Simulation summary

compound, symmetry, system, functional, remark, result, experimental value
orthorhombic HfSiO4, Cmmm, (001) in-plane biaxial strain of -3%, DFT-PBE, -, volume 10 Å³ per atom, unstrained HfSiO4 (I41/amd): volume 10.73 Å³/atom (diffraction)
rhombohedral yttrium indium nitride (YInN2), R-3m, -, mBJ, -, hole mass (harmonic mean over directions) 0.721 m_e, -
GeSi11, Pmm2, +1% uniaxial strain along [010], GW (G0W0@PBE), -, calculated band gap 0.9 eV, -
monoclinic ordered Hf0.5Ti0.5O2, P21/c, -, DFT-PBEsol, -, hole mass (harmonic mean over directions) 2.749 m_e, -
rhombohedral KYF2I2, R3m, -, PBE+rVV10L, doubtful, mean electron mass 3.56 electron masses, -
cubic KTaO3, -, (111) in-plane biaxial strain of +1.6%, MACE-MPA-0 (machine-learned potential), -, "energy relative to the unstrained cell 6.683 meV/atom; mean in-plane stress, positive in tension 5.058 GPa", -
monoclinic TiSiO4, P2, +1.5% [001] uniaxial strain, hybrid DFT (HSE06), -, calculated smallest direct gap 5.771 eV, -
CoNiSi2, Pmn21, "+2% biaxial strain in the (001) plane, other dimensions held", DFT-PBEsol, -, "density of states within about 0.2 eV of the Fermi level 0.351 states/eV per atom; energy relative to the unstrained cell 12.62 meV/atom; mean in-plane stress, positive in tension 8.472 GPa", -
Ga3TeSeS, -, "freestanding sheet, +0.75% in-plane biaxial strain", DFT-PBEsol, -, electron affinity 4.1 eV, -
WMoS4, -, sheet, SCAN, -, calculated band gap 1.8 eV, -
Ni, Fm-3m, -, CHGNet 0.3.0 (machine-learned potential), -, shear modulus (Hill average) 68.72 GPa; Young's modulus (Hill average) 186.4 GPa; elastic constant C11 268.6 GPa; elastic constant C12 189.8 GPa; elastic constant C44 99.71 GPa; Poisson's ratio (Hill average) 0.356, "shear modulus 76 GPa (electroformed), Young's modulus 207 GPa, C11 250 GPa (rounded values), C12 150 GPa (fcc, single crystal, 300 K), C44 124 GPa (cubic, single crystal, 298 K, adiabatic), Poisson's ratio 0.31 (polycrystal, 295 K)"
ScB3N4, Imm2, on the lattice of AlB3N4, PBE+D3(BJ), -, density of states within about 0.2 eV of the Fermi level 0.133 states/eV per atom, -